Calculated properties

When Ga2Al2PSb3 (P-4m2) is calculated with DFT (PBEsol), the electron effective mass is 0.17 m₀.
When monoclinic discandium trisulfide (C2/m) (+1% [010] uniaxial strain) is calculated with SevenNet-0+D3(BJ) (machine-learned potential), the mean atomic volume is 20.5 Å³/atom.
We ran DFT (PBEsol) on InN (P-6m2) and found that its E_form is 0.51 eV atom⁻¹. When InN (wurtzite, P63mc) is measured, the formation enthalpy is -21 kJ/mol (298 K).
When monoclinic ordered Ta1.5Nb0.5O5 (Pm) (-2.4% equibiaxial strain in (001)) is calculated with DFT (PBE), the hole effective mass (harmonic mean over directions) is 1.911 m₀.
When hexagonal ordered Si0.5Ge0.5 (P63mc) (using the SiSn cell parameters) is calculated with GFN1-xTB (tight binding), the G_VRH is 26.44 GPa, the Young's modulus (Voigt–Reuss–Hill average) is 69.44 GPa, the C11 is 98.48 GPa, the C12 is 42.55 GPa, the C13 is 43.66 GPa and the C33 is 100.8 GPa.
We ran DFT (PBE) on InGaPAs (R3m) (-1.5% uniaxial strain along [11-20]) and found that its strain energy is 1.690 meV per atom and its stress along the uniaxial loading direction (positive for tension) is -1.414 GPa.
When A-type scandium(III) oxide is calculated with optB88-vdW, the mean atomic volume is 11.2 Å³/atom. Measurements on Sc2O3 (Ia-3) find a volume of 11.80 Å³/atom (diffraction).
When Ca3In2As4 (Pnnm) is calculated with DFT (PBEsol), the lattice parameter a is 6.517 Å, the lattice constant b is 16.04 Å, the unit-cell parameter c is 4.326 Å, the density is 4.771 g/cm³, the average nearest-neighbor distance is 2.755 Å and the shortest bond length from As to its first coordination sphere is 2.646 Å. In the lab, it shows a = 6.595 Å (crystal structure determination, on the paper's own axes). In the lab, Ca3In2As4 (orthorhombic) shows a density of 4.69 g/cm³ (calculated from X-ray cell).
We ran DFT (r2SCAN) on cubic potassium tin triiodide (remark: doubtful: the k-mesh, or the interpolation on it, may be too coarse) and found that its lowest zone-centre optic mode frequency (negative when imaginary) is -46.94 cm-1.
We ran GW (G₀W₀@PBEsol) on tetragonal TiOS (P-4m2) and found that its calculated bandgap is 2.06 eV.
We ran PET-MAD-S 1.6 (machine-learned potential) on rhombohedral Hf2Zr2CN3 (R-3m) and found that its E_form is -1.79 eV atom⁻¹.
We ran DFT (PBEsol) on AgCuAs2S2 (Pmc21) (+1.6% uniaxial strain along [100]) and found that its lattice parameter a is 3.888 Å, its lattice constant b is 5.605 Å, its unit-cell parameter c is 11.47 Å, its density is 5.122 g/cm³, its average nearest-neighbor distance is 2.302 Å and its shortest bond length from Cu to its first coordination sphere is 2.268 Å.
When HfSnSi2O8 (I-4m2) is calculated with LAK (remark: doubtful: it includes the strain energy of another functional's geometry), the E_form is -2.97 eV atom⁻¹.
We ran HSE06@PBE on tetragonal SnCO4 (I-4) and found that its calculated smallest direct gap is 4.871 eV.
When monoclinic potassium chlorostannate (+0.8% equibiaxial strain in (010)) is calculated with HSE06@PBE, the calculated bandgap is 4.24 eV.
When demicheleite-(Cl) (bismuth thiochloride) (under 3 GPa) is calculated with hybrid DFT (HSE06), the calculated bandgap is 2.41 eV. Experimentally, BiSCl (Pnma) at ambient pressure has a band gap of 1.89 eV (experimental value quoted from Springer Materials).
When trigonal Zr3TaAl2C2 (P3m1) (+0.75% [0001] uniaxial strain) is calculated with DFT (r2SCAN), the average transverse strain is -0.198 %.
We ran DFT (r2SCAN) on zinc-blende ZnO and found that its calculated smallest direct gap is 1.121 eV. When ZnO (F-43m) is measured, the band gap is 3.27 eV (zinc blende).
When KLaTi2O6 (Amm2) is calculated with DFT (PBEsol) (remark: doubtful), the electron effective mass is 0.61 m₀.
When tetragonal Fe6PtNi (P4/mmm) is calculated with DFT (PBEsol), the N(E) within ~0.2 eV of EF is 0.995 states/eV per atom, the spin polarisation near the Fermi level is -54.73 % and the largest local magnetic moment (spin contribution) is 2.684 μB.
When orthorhombic ordered Cd0.5Zn0.5Se0.5Te0.5 (Pmm2) is calculated with PBE+D3(BJ), the mean atomic volume is 25.5 Å³/atom.
We ran GFN1-xTB (tight binding) on monoclinic GeSi2N4 (Pm) and found that its mean atomic volume is 11.8 Å³/atom.
We ran DFT (PBE) on Li4WO4 (I4/m) and found that its density is 4.822 g/cm³, its average nearest-neighbor distance is 1.924 Å, its lattice parameter a is 7.736 Å, its unit-cell parameter c is 3.172 Å and its avg. NN distance at the W site (4 neighbors) is 1.936 Å.
When tetragonal Zr4CN2 (I4/mmm) (+1% [110] uniaxial strain) is calculated with DFT (PBEsol), the N(E) within ~0.2 eV of EF is 0.516 states/eV per atom, the strain energy is 1.039 meV per atom and the stress along the uniaxial loading direction (positive for tension) is 2.433 GPa.